Calculated properties

MACE-MPA-0 (machine-learned potential) predicts that B2 nickel monoaluminide in Pm$\bar{3}$m, No. 221 ((001) plane strained biaxially by -1.5%) has a V/N of 11.9 Å³ per atom. In the lab, unstrained NiAl (Pm-3m) shows a volume of 11.96 Å³/atom (diffraction).
DFT-r2SCAN predicts that As1 Pd2 in Cmc2$_{1}$, No. 36 ((001) plane strained biaxially by +1.5%) has a unit-cell edge length a of 3.457 Å, a unit-cell edge length b of 17.14 Å, a c-axis length of 6.471 Å, a density ρ of 9.974 g cm⁻³, a mean nearest-neighbor separation of 2.486 Å and a smallest first-neighbour distance of arsenic of 2.459 Å. In experiments on As1 Pd2 (Cmc21), a = 3.245, b = 16.844, c = 6.576 Å (diffraction, on the paper's own axes). In experiments on unstrained As1 Pd2 (palladoarsenide, P2/m), the density is 10.4 g/cm³.
optB88-vdW gives ordered Ta$_{0.5}$Nb$_{0.5}$W in C2/m, No. 12 (C2/m ordering, 67% unlike pairs) a density of states within about 0.4 eV of the Fermi energy of 0.701 states/eV per atom and a relative energy vs. the C2/m ordering with 44% heteroatomic pairs of 0.878 meV atom⁻¹.
DFT-PBEsol gives Cu1 Hg1 O6 Ta2 in R32, No. 155 a formation energy from the elements of -1.95 eV per atom.
MACE-MPA-0 (machine-learned potential) predicts that Co3 Ge2 Si1 Ti3 in P$\bar{6}$2m, No. 189 (P$\bar{6}$2m ordering, 67% unlike pairs) has a V/N of 13.5 Å³ per atom.
SevenNet-0 (machine-learned potential) predicts that Fe2PtPd in P4/mmm has a relative energy vs. Pmmm ordering of -0.587 meV atom⁻¹.
DFT-PBEsol predicts that sulvanite-type copper tantalum sulfide has an orientationally averaged effective hole mass (harmonic average) of 0.756 mₑ.
DFT-PBEsol predicts that bcc iron in Im$\bar{3}$m, No. 229 has a unit-cell edge length a of 2.788 Å, a density ρ of 8.562 g cm⁻³ and a mean nearest-neighbor separation of 2.414 Å. When Fe (Im-3m) is measured, a = 2.866 Å (bcc, 293 K, high-purity iron) and the density is 7.87 g/cm³ (α, bcc, 298 K).